Cu3 Ni3 Sn2 in Pm, #6, ε_[100] = -2%, uniaxial / DFT-r2SCAN / lattice parameter a: 4.508 Å / cell length b: 4.306 Å / lattice constant c: 5.402 Å / density ρ: 9.567 g/cc / avg. NN distance r_NN: 2.546 Å / smallest first-neighbour distance of copper: 2.517 Å
Co1 Pd1 in P3m1, #156 / DFT-PBE / enthalpy of formation: 0.07 eV atom⁻¹
Pb3Hf3N8 in Imm2 / DFT-r2SCAN / enthalpy of formation: -0.39 eV atom⁻¹
Ge1 S1 Se1, two-dimensional structure, uniaxially strained in-plane by +2.4%, normal to a shortest lattice vector, remaining dimensions unchanged / DFT-PBE (remark: doubtful) / ionization potential (IP): 5.74 eV
C15 TaV2 in Fd-3m, -0.75% uniaxial strain along [001] / DFT-PBE (remark: doubtful: the average over energy may be far from the value at the Fermi level itself, and can even change the other way) / average DOS within approximately ±0.2 eV of the Fermi level: 1.357 states/eV per atom
GeSi6C7 in R3m, +1% uniaxial strain along [11-20] / GFN1-xTB (tight binding) / average electron effective mass: 0.52 m₀
O2 Sn1 in P6_222, #180 / DFT-r2SCAN / density ρ: 3.670 g/cc / avg. NN distance r_NN: 1.925 Å / lattice parameter a: 5.990 Å / lattice constant c: 6.584 Å / shortest Sn nearest-neighbor distance: 1.925 Å [experimental value: O2 Sn1 (P42/mnm): density = 6.95 g/cm³ (298 K)]
Ag1 Co2 O8 V3 in P-1, #2 / DFT-r2SCAN / maximum local spin moment: 2.630 μB
S2 Ta1, two-dimensional structure, in-plane ε_xx = ε_yy = +1.6% / CHGNet 0.3.0 (machine-learned potential) (remark: without LO-TO splitting) / ω_max(Γ): 341 cm⁻¹
Al1 N1 in P6_3/mmc, #194 / DFT-r2SCAN / average electron effective mass: 0.30 m₀
SnSe in Cmcm, -0.5% uniaxial strain along [100] / vdW-DF-C09 / average volume per atom: 26.5 Å³/atom [experimental value: unstrained SnSe (Fm-3m): volume = 27.27 Å³/atom (diffraction)]
Fe1 In2 O4 in Imma, #74 / DFT-r2SCAN / magnetic moment per atom: 0.00 μB per atom
WZ InAs, -4.5% equibiaxial strain in (0001), other strain components zero / DFT-HSE06 / calculated direct gap E_g,dir: 0.266 eV [experimental value: InAs (wurtzite, P63mc): band gap = 0.44 eV (nanostructure, 300 K, polarized photocurrent spectroscopy)]
Ba1 Mn2 O6 Sr1 in Fm-3m, #225 / DFT-PBEsol (remark: not the ground state) / average volume per atom: 11.3 Å³/atom
Ge2 Ni1 Ru1 in P4/mmm, #123, -1.5% (001) biaxial strain / DFT-PBE / average DOS within approximately ±0.2 eV of the Fermi level: 0.477 states/eV per atom / energy relative to the unstrained structure: 3.914 meV/atom / average in-plane normal stress (+ tensile, − compressive): -3.208 GPa
Mo5 W2 in C2/m, #12, ε_[001] = -1%, uniaxial / WC / average volume per atom: 15.5 Å³/atom